Computed values

Compound	Space group	Case	Functional	Volume [Å³ per atom]	experimental value
SiO2	Fddd	-0.5% uniaxial strain along [100]	SevenNet-l3i5 (machine-learned potential)	14	unstrained SiO2 (P3121): volume = 12.56 Å³/atom (diffraction)
CuAl3	No. 12	-	DFT-PBE	15	-